With r2SCAN with HSE06 band edges, we obtain for Ca3SiO (space group Pnma) a p type limit above valence band of -0.81 eV and a n type limit below conduction band of -0.47 eV.

Calculations on a Ga2MgN4Si(102) slab (space group I-42m) (top layer Ga2MgN4Si, then Ga2MgN4Si) with DFT (r2SCAN) yield a surface energy of 2.2 J/m2.

With r2SCAN with HSE06 band edges, we obtain for a native tellurium interstitial in BeTe (space group F-43m) a transition level above valence band (+2/+1) of 0.23 eV, a transition level below conduction band (+2/+1) of 2.47 eV, a transition level above valence band (+1/0) of 0.43 eV and a transition level below conduction band (+1/0) of 2.26 eV.

With DFT (r2SCAN), we obtain for a CuLaP2Zn(11-20) slab (space group P3m1) (top layer CuLaP2Zn, then CuLaP2Zn) a surface energy of 0.9 J/m2.

Calculations on bromine at the sulfur position in orthorhombic FeS2 with r2SCAN with HSE06 band edges yield a transition level above valence band (+1/0) of 1.32 eV, a transition level below conduction band (+1/0) of 0.92 eV, a transition level above valence band (0/-1) of 1.82 eV and a transition level below conduction band (0/-1) of 0.42 eV.

Calculations on a random solid solution of DyCoxRu1−xSi (x = 0.25) (space group Pnma) with DFT (r2SCAN) yield a mean sizes of spin moments in atomic spheres without 4f moments (Co) of 0.65 μB.

Calculations on a Cr2MoO9Sr3(10-11) slab (space group P-3m1) (top layer SrO, then CrO2, SrO and MoO2, from the bulk band edges) with hybrid DFT (HSE06) yield an electron affinity of 2.8 eV.

With hybrid DFT (HSE06), we obtain for a Fe2K4O5(011) slab (space group P2_1/c) (top layer O, then K, from the bulk band edges) an ionization energy of 4.1 eV.

Calculations on IrSe6Ta2 (space group C2/m) with r2SCAN+rVV10 yield a layer strain when freed of 0.0 %, a layer spacing in the crystal of 6.38 Å and a shortest contact between layers of 3.61 Å.

Calculations on a GdLa15O24(001) slab (space group C2) (top layer La4O6, then LaO3, from the bulk band edges) with DFT (r2SCAN) yield an electron affinity of 0.5 eV.

Calculations on a Ba2SbSe5Sn(001) slab (space group Cmc2_1) (top layer Se, then Sn) with r2SCAN+rVV10 yield a work function of 4.8 eV.

Calculations on the lanthanum-aluminum pair (La_Zr–Al_Zr) in HfO4Zr (space group Pc) (an ordered alloy) with hybrid DFT (HSE06) (remark: the host may rearrange around Al_Zr–La_Zr(0)) yield a binding energy (positive if they attract) (Al_Zr(0) + La_Zr(0) → Al_Zr–La_Zr(0)) of 1.57 eV.

Calculations on bismuth at the gallium position in wurtzite GaN with hybrid DFT (HSE06) (remark: further charges may be stable) yield a zero phonon line (electron capture at charge +2) of 1.82 eV, a relaxation energy (electron capture at charge +2) of 0.65 eV, a mean phonon energy (electron capture at charge +2) of 80 meV, a lower bound on the Huang Rhys factor (electron capture at charge +2) of 8.2, a classical barrier to nonradiative capture (electron capture at charge +2) of 0.53 eV and an emission peak if radiative (electron capture at charge +2) of 1.17 eV.

With r2SCAN+rVV10 with HSE06 band edges, we obtain for hydrogen in an interstitial position in HgTe4Zn3 (space group Pmn2_1) a transition level above valence band (+1/-1) of 0.81 eV and a transition level below conduction band (+1/-1) of 0.83 eV.

With hybrid DFT (HSE06), we obtain for a random solid solution of (GaxAl1−x)2O3 (x = 0.75) (space group R-3c) a theoretical band gap with spin-orbit coupling of 5.23 eV, a theoretical least direct gap of 5.47 eV and a theoretical gap bowing of 1.55 eV. As measured, Ga1.5Al0.5O3 (alloy, monoclinic beta, C2/m) has a band gap of 5.15 eV (film, XPS energy loss onset).

Calculations on a CdNdNi4(100) slab (space group F-43m) (top layer a half layer of Nd, then 2 Ni) with DFT (r2SCAN) yield a surface energy of 1.6 J/m2.

Calculations on a CaF2-type NiSi2(110) slab (top layer NiSi2, then NiSi2) with DFT (r2SCAN) yield a tensile surface stress averaged over directions of 3.9 N/m.

Calculations on O11P2W2 (space group Pnma) with DFT (r2SCAN) yield a formation energy of -2.3 eV/atom.

With r2SCAN with HSE06 band edges, we obtain for nitrogen at the oxygen position in garnet-type Ca3In2O12Si3 a unpaired electrons (charge +2) of 1, a unpaired electrons (charge +1) of 0.00, a unpaired electrons (charge 0) of 1 and a unpaired electrons (charge -1) of 0.00.

Calculations on a SSe2Y2(011) slab (space group Immm) (top layer Se, then Y) with r2SCAN+rVV10 yield an outer atoms move out from slab middle (Se) of -0.01 Å.

With DFT (r2SCAN), we obtain for a random alloy of Cu2ZnGeS2.5Se1.5 (space group I-42m) a mixing energy of 7.3 meV/atom, an interaction parameter of 0.062 eV per shared site, a density of 4.89 g/cm³ and a volume above Vegard's law of -0.1 %.

Calculations on a random solid solution of (InxDy1−x)2O3 (x = 0.25) (space group Ia-3) with DFT (r2SCAN) yield a mixing energy of 25.7 meV/atom, an interaction parameter of 0.342 eV per shared site, a density of 8.02 g/cm³ and a volume above Vegard's law of 0.2 %.

With r2SCAN with HSE06 band edges, we obtain for a native lanthanum interstitial in ILaO9V2 (space group Pbcm) (in equilibrium with the phases into which the crystal would decompose) (remark: further charges may be stable) a formation energy with Fermi level in mid gap of 4.51 eV.

With r2SCAN+rVV10 with HSE06 band edges, we obtain for silicon at the nitrogen position in C9H10N4S2 (space group P-1) (site 2i at 0.28 0.49 0.97) a transition level above valence band (+1/0) of 1.17 eV, a transition level below conduction band (+1/0) of 3.03 eV, a transition level above valence band (0/-1) of 2.41 eV and a transition level below conduction band (0/-1) of 1.79 eV.